Calculations on LaNd2Ir6 (Imma) with r2SCAN (remark: 4f moments left out) yield a total magnetic moment per atom of 0.00 Bohr magnetons per atom. Calculations on ordered Mg₀.₅Zn₀.₅HfAl₄ (Pmmm) with r2SCAN yield a bulk modulus B_0 of 100 GPa. With r2SCAN+U+rVV10, we obtain for CuMgTeSe₃O₁₀ (P1) a cell volume per atom of 13.4 Å³ per atom. Calculations on Sr₃Cu₂Mo₄O₁₆ (P1̄) with r2SCAN+U yield a bulk modulus B_0 of 38 GPa. With HSE06, we obtain for Cd₅In₂Sn₅O₁₈ (P2₁/m) a calculated direct band gap of 2.25 eV. Calculations on ordered CuSe₀.₅S₀.₅ (Pna2₁) with r2SCAN yield a theoretical density of 5.31 g/cc, an energy relative to the most stable decomposition products of 35 meV/atom, a cohesive energy E_c of 3.53 eV atom⁻¹ and an electronic density of states at the Fermi level N(E_F) of 0.72 per eV per atom. With r2SCAN+rVV10, we obtain for ThOs2P2 (P3221) a total magnetic moment per atom of 0.00 Bohr magnetons per atom. Calculations on ordered Hg₀.₅Cd₀.₅As₂ (Pc) with r2SCAN+rVV10 yield a calculated electronic band gap of 0.90 eV. Calculations on NbMoO₄ (P2₁) with HSE06 yield a calculated electronic band gap of 1.28 eV. Calculations on Sc₄Os₂N (Fd3̄m) with r2SCAN yield a theoretical density of 8.43 g/cc, a cohesive energy E_c of 6.00 eV atom⁻¹ and an electronic density of states at the Fermi level N(E_F) of 0.534 per eV per atom. Calculations on the (112) surface of HfGaAl₂ (I4/mmm) with r2SCAN yield a work function Φ of 3.99 eV. Calculations on Cu₁₆In₈Al₈SnS₃₁ (P1) with r2SCANh yield a total magnetic moment per atom of 0.00 Bohr magnetons per atom. Calculations on RhCu₇Al₆ (P3m1) with r2SCAN yield a cell volume per atom of 13.3 Å³ per atom. With rev-vdW-DF2, we obtain for Bi2TeS2 (R3m) a theoretical density of 7.04 g/cc and an energy relative to the most stable decomposition products of 12 meV/atom. With HSE06+D3, we obtain for Si3C (I-42d) a calculated electronic band gap of 1.25 eV. With r2SCAN, we obtain for TiTaAl₂ (P4/mmm) an average energy of a set of vacancies of 1.96 eV. Calculations on Ba₂GaSbO₆ (Fm3̄m) with DD-RSH-CAM with spin-orbit coupling yield a calculated difference between the lowest direct and fundamental band gaps (E_dir − E_g) in DD-RSH-CAM of 0.00 eV. With DD-RSH-CAM with spin-orbit coupling, we obtain for 2H-SnS₂ a calculated electronic band gap of 2.69 eV. Measurements on it find a band gap of 2.25 eV (2H polytype, hexagonal layered, single crystal, 300 K, FTIR optical absorption). With HSE06, we obtain for GaB₂₆As₂₇ (I4̄m2) a calculated electronic band gap of 1.14 eV. Calculations on the (001) surface of Sn4GeO5 (P4/n) with r2SCAN yield a valence band maximum below the vacuum level of 4.56 eV. With r2SCAN, we obtain for KLiCuPO₄ (P3₂) a calculated direct band gap of 3.25 eV. Calculations on Mo₆Os (C2/m) with r2SCAN yield a cell volume per atom of 15.4 Å³ per atom. Calculations on Ag₂CdGeSe₄ (Pmn2₁) with r2SCAN+rVV10 yield a cell volume per atom of 25.9 Å³ per atom. With r2SCAN, we obtain for the (001) surface of La2Zn2O2Te2Se (I-4m2) a surface energy per unit area of 0.61 J m-2. Calculations on Li₂BeO₂ (Ibam) with r2SCAN yield a heat of formation of -2.37 eV atom⁻¹. With r2SCAN, we obtain for the (111) surface of MgPt₃In₅Te (Fmm2) a r²SCAN adsorption energy E_ads of molecularly adsorbed CO₂ of -0.76 eV. With r2SCAN, we obtain for Rh₈Cu₃ (R3̄m) a cell volume per atom of 13.2 Å³ per atom. With r2SCAN, we obtain for the (110) surface of L21 Co₂NbGa a surface energy per unit area of 2.48 J m-2. With HSE06, we obtain for Ni7Cu4Zn (P63) a calculated electronic band gap of 0.00 eV. Calculations on the (102) surface of CaFe₃O(PO₄)₃ (P2₁/m) with r2SCAN+U yield a surface energy per unit area of 0.89 J m-2. With band alignment in G0W0 (on r2SCAN's bands), we obtain for the (0001) surface of Bi₂GeS₄ (R3̄m) an ionization energy (G0W0) of 6.58 eV and an EA (G0W0, most stable surface) of 5.36 eV. Calculations on Sc₃Hf₂Pt₂Cu₃Sn₅ (C2) with r2SCAN yield a theoretical density of 9.02 g/cc, an energy relative to the most stable decomposition products of 30 meV/atom and a cohesive energy E_c of 5.05 eV atom⁻¹.